First-principles data

potassium pentafluorotellurate (P4/nmm) | r2SCAN meta-GGA | average volume per atom: 16.4 Å³/atom; vs experiment: KTeF5 (Pbcm): volume = 17.48 Å³/atom (diffraction)
Ga3InSeS3 (P6_3/mmc) | HSE06 hybrid DFT | magnetization M: 0.00 Bohr magnetons per atom
Sr2Pr2O5 (R-3m) | HSE06 hybrid DFT (remark: 4f levels left out) | theoretical minimum vertical gap between the valence and conduction bands: 5.31 eV
Ta6HfCu3O19 (P6_3/m), (10-10) face | r2SCAN meta-GGA | surface energy σ: 1.13 J/m2
Cs6O3Te2 (Pm-3m) | r2SCAN+rVV10 | theoretical band-gap energy: 2.54 eV
Al2Si4O10(O2) (P-1), interstitial Cl | the study of a defect (r2SCAN+rVV10, against HSE06's band edges) | ΔEf of the defect at midgap under optimal growth conditions for its formation: 1.46 eV | interstitial incorporation energy of chlorine from its elemental phase, with the Fermi level at the centre of the band gap: 0.26 eV
CaHf6WO16 (P1), no spin | r2SCAN meta-GGA | average volume per atom: 11.9 Å³/atom
CuAu-ordered In0.5Al0.5As | r2SCAN meta-GGA | theoretical band-gap energy: 1.18 eV
D03 W3Ta, (211) face | r2SCAN meta-GGA | vacuum work function: 4.18 eV
TiNi2Si2O8 (P2_1) | r2SCAN+U | shear modulus: 73 GPa | modulus of elasticity: 184 GPa
SbAsTeSe2 (P21/c), start: r²SCAN | GW (G₀W₀@r2SCAN) | theoretical band-gap energy: 1.10 eV
AlLa3O6 (Pnma), (121) face | r2SCAN meta-GGA | surface energy σ: 0.85 J/m2
WTaHf2C4 (P6_3/mmc) | r2SCAN meta-GGA | average volume per atom: 11.4 Å³/atom
In2LiAsTe2 (I-4m2) | r2SCAN+rVV10 | bulk modulus B0: 36 GPa
ZrNdSb (I4/mmm) | r2SCAN meta-GGA | bulk modulus B0: 79 GPa
Bi4Sr9Ba3I4Br8 (C2) | HSE06 hybrid DFT | formation energy per atom: -1.83 eV atom⁻¹
Hf3WMo(PO4)6 (R3) | r2SCAN+U | theoretical minimum vertical gap between the valence and conduction bands: 3.61 eV | theoretical electronic band gap Eg with SOC included: 3.52 eV
Mg4BaTe5 (P2_13) | r2SCAN+rVV10 (remark: with most of the surface rearranged) | mean surface energy of the equilibrium morphology: 0.43 J/m2 | equilibrium morphology flatness: 1 | elongation ratio of the Wulff shape: 1 | particle sphericity from the Wulff construction: 0.96 | 5 nm particle formation energy: -1.072 eV atom⁻¹
Ag4Cd2Al3 (R3m) | DFT (PBEsol) | formation energy per atom: -0.07 eV atom⁻¹
Ga3InSe5 (P3m1), (01-13) face | r2SCAN+rVV10 (remark: may be polar) | surface energy σ: 0.59 J/m2
zircon-type lanthanum vanadate | r2SCAN meta-GGA | self-trapped hole level depth: 1.05 eV | self-trapping energy EST of a hole: 0.40 eV
Ba12TiO20 (I4/mmm) | HSE06 hybrid DFT | theoretical band-gap energy: 2.93 eV
ordered Ga0.5Al1.5O3 (Pc) | HSE06 hybrid DFT | theoretical minimum vertical gap between the valence and conduction bands: 6.92 eV | theoretical electronic band gap Eg with SOC included: 6.87 eV | crystallographic density Dx: 4.68 g/cm^3 | energy relative to competing phases: 16 meV atom⁻¹; vs experiment: Ga0.5Al1.5O3 (alloy, R-3c): band gap = 7.88 eV (film, XPS energy-loss onset)
Ti3BeCs2O8 (P2_1) | r2SCAN meta-GGA | magnetization M: 0.00 Bohr magnetons per atom